Computed values

## CoAu$_{2}$AgSn$_{4}$ (space group No. 10), -0.5% uniaxial strain parallel to [010]
MACE-MPA-0 (machine-learned potential) results
energy relative to the unstrained structure: 0.095 meV per atom
uniaxial stress (+ tensile, − compressive): -0.279 GPa

## ordered Sr$_{0.5}$Ca$_{0.5}$Cd$_{2}$Bi$_{2}$ (space group No. 10), ε$_{biax}$ = -1.5% in the (001) plane
PBEsol results
a: 7.602 Å
b lattice parameter: 4.733 Å
length of lattice vector c: 8.379 Å
ρ$_{calc}$: 7.784 g/cc
average nearest-neighbor distance: 3.010 Å
smallest first-neighbour distance of bismuth: 2.929 Å

## ordered RbGe$_{0.5}$Sn$_{0.5}$I$_{0.5}$Br$_{2.5}$ (space group No. 47)
revPBE+D3(BJ) results
remark: doubtful: the gap is so narrow that the bands may be inverted
conduction-band effective mass: 0.06 mₑ

## TiTa$_{2}$V$_{5}$C$_{4}$ (space group No. 156), ε$_{biax}$ = -3% in the (0001) plane
PBEsol results
lattice strain Δd/d$_{0}$ of the (0001) planes: 1.601 %

## CsCl-type ruthenium monoaluminide, -1% uniaxial strain parallel to [111]
PET-OMAD-S (machine-learned potential) results
energy relative to the unstrained structure: 1.269 meV per atom
uniaxial stress (+ tensile, − compressive): -3.181 GPa

## PdCo (space group R-3m), -0.75% biaxial strain in the (0001) plane
AM05 results
remark: not the ground state
density of states within about 0.4 eV of the Fermi energy: 1.484 states/eV per atom
maximum site-projected spin moment: 1.921 μB
expt.: unstrained PdCo (alloy, Fm-3m): ordered moment 2 μB (for Co, neutron diffuse scattering)

## HfSi$_{4}$C$_{5}$ (space group No. 156)
HSE06@PBE results
calculated smallest valence-to-conduction band gap at the same k-point: 1.889 eV

## Mg$_{2}$Cd$_{4}$S$_{3}$Se$_{3}$ (space group No. 156), P = 4 GPa
r²SCAN results
a: 4.118 Å
length of lattice vector c: 20.14 Å
ρ$_{calc}$: 4.668 g/cc
average nearest-neighbor distance: 2.492 Å
smallest first-neighbour distance of sulfur: 2.392 Å
longest S bond length in the first coordination shell: 2.510 Å

## ordered InSe$_{0.5}$S$_{0.5}$ (space group No. 160)
PET-OMAD-S+D3(BJ) (machine-learned potential) results
elastic constant C$_{44}$: 18.24 GPa

## wurtzite cadmium monoxide, ε$_{biax}$ = +2% in the (11$\bar{2}$0) plane
PET-OMat-S (machine-learned potential) results
average volume per atom: 17 Å³ per atom
expt.: unstrained CdO (Fm-3m): volume 12.94 Å³/atom (diffraction)

## TiTaFe2 (space group Fm-3m)
r²SCAN results
remark: doubtful
bulk modulus K: 169 GPa

## Ni2AgTe4 (space group Fd-3m)
PET-OMat-S (machine-learned potential) results
shear modulus (VRH average): 19.21 GPa
E$_{Hill}$: 52.16 GPa
elastic constant C$_{11}$: 83.20 GPa
elastic constant C$_{12}$: 49.99 GPa
elastic constant C$_{44}$: 21.18 GPa
polycrystalline Poisson's ratio ν (Hill average): 0.358

## ordered TlGaS$_{0.5}$Se$_{1.5}$ (space group No. 156)
LDA results
remark: doubtful: it includes the strain energy of another functional's geometry
formation energy: -0.3 eV atom⁻¹

## GaAlP2 (space group Ima2)
PBE results
average volume per atom: 21 Å³ per atom

## ZnV2O6 (space group C2), +1% uniaxial strain along [001]
PBEsol results
a: 9.816 Å
b lattice parameter: 3.595 Å
length of lattice vector c: 6.800 Å
ρ$_{calc}$: 3.666 g/cc
average nearest-neighbor distance: 1.737 Å
smallest first-neighbour distance of vanadium: 1.658 Å
expt.: unstrained ZnV2O6 (C2): density 4.38 g/cm³ (single crystal, X-ray density)

## K2TaNbO6 (space group P4/mmm)
PBEsol results
average volume per atom: 13 Å³ per atom

## titanium(III) nitride (TiN) (space group No. 225), in the HfN lattice
optB88-vdW results
density of states within about 0.2 eV of the Fermi energy: 0.571 states/eV per atom
⟨v$_{F}$⟩: 5.509 10⁵ m/s
shear modulus (VRH average): 103.2 GPa
E$_{Hill}$: 238.3 GPa
elastic constant C$_{11}$: 207.7 GPa
elastic constant C$_{12}$: 68.72 GPa
expt.: unstrained TiN (NaCl type, Fm-3m): Young's modulus 390 GPa; unstrained TiN (cubic, Fm-3m): shear modulus 192 GPa

## Li2TaNbO6 (space group R3), +1% biaxial strain in the (0001) plane
SevenNet-l3i5 (machine-learned potential) results
average volume per atom: 11 Å³ per atom

## rock-salt NbC (space group Fm-3m)
PBE results
elastic constant C$_{44}$: 164.8 GPa
polycrystalline Poisson's ratio ν (Hill average): 0.228
polycrystalline longitudinal sound velocity: 8.592 km/s
isotropic aggregate V$_{S}$: 5.103 km/s
θ$_{D}$^el: 749.9 K
expt.: C44 150 GPa (rock salt, single crystal), Poisson's ratio 0.22 (experiment of Brown et al. 1966), Debye temperature 740 K (NaCl type, from elastic constants)

## ordered TiSi$_{0.5}$Ge$_{0.5}$ (space group No. 12), [001]–[010] shear strain: +5.4%
AM05 results
density of states within about 0.2 eV of the Fermi energy: 0.555 states/eV per atom
energy relative to the unstrained structure: 6.892 meV per atom
shear stress: 2.980 GPa

## C16 Zr$_{2}$Rh, ε$_{biax}$ = -0.75% in the (001) plane
PET-OMat-S (machine-learned potential) results
frequency of the lowest Γ-point optical mode (negative values denote imaginary frequencies): 72.07 cm^-1

## ordered SnWSe$_{2.5}$Te$_{1.5}$ (space group No. 156)
rev-vdW-DF2 results
density of states within about 0.4 eV of the Fermi energy: 0.324 states/eV per atom

## moschelite (dimercury diiodide), +1.5% uniaxial strain parallel to [100]
MACE-MPA-0+D3(BJ) (machine-learned potential) results
average volume per atom: 36 Å³ per atom
expt.: unstrained HgI (I4/mmm): volume 35.39 Å³/atom (diffraction)

## ordered Si$_{0.125}$Ge$_{0.875}$ (space group No. 8)
PBE results
density of states within about 0.2 eV of the Fermi energy: 0.024 states/eV per atom